Computed values

compound, symmetry, system, expt., method, mean atomic volume [Å³/atom]
In4AlP4Sb, No. 44, at a pressure of 2 GPa, -, CHGNet 0.3.0 (machine-learned potential), 25.5
Nb5Al3C, P63/mcm, -, -, DFT (r2SCAN), 15.7
SnGeSi10, No. 156, -, -, DFT-PBEsol, 21.3
Cs2Rh2NiS4, No. 67, -, -, PET-OMat-S (machine-learned potential), 26.1
1T-TiSe2, -, uniaxial [1-100] strain of -0.75%, unstrained TiSe2 (P-3m1): volume = 21.60 Å³/atom (diffraction), rev-vdW-DF2, 21.3
Zr6NiGa2, No. 189, -, -, SevenNet-l3i5 (machine-learned potential), 20.2
PuMg2, No. 227, -, -, DFT (r2SCAN), 26.1
Y6UO12, No. 148, -, -, MACE-MPA-0 (machine-learned potential), 14.5
Au2GeO3, No. 44, -, -, MACE-MPA-0 (machine-learned potential), 15.9
Hf6ZrTiN2, No. 123, "P4/mmm ordering, 33% unlike pairs", -, DFT-PBEsol, 17.4
Ba2LaAcO4Br2, No. 38, -, -, MACE-MPA-0 (machine-learned potential), 25.9
cubic perovskite BaSiO3, -, -, -, SevenNet-l3i5+D3(BJ) (machine-learned potential), 11.1
Zr2CuAsP, No. 156, -, -, DFT-PBEsol, 16.8
HfCuSiAs, No. 129, -, -, DFT-PBEsol, 15.6
I2Br, C2, -0.5% uniaxial strain along [100], -, MACE-MPA-0+D3(BJ) (machine-learned potential), 41.1
γ-ZrH, No. 131, (001) plane strained biaxially by -0.8%, unstrained ZrH (P42/mmc): volume = 13.01 Å³/atom (diffraction), DFT-PBEsol, 12.6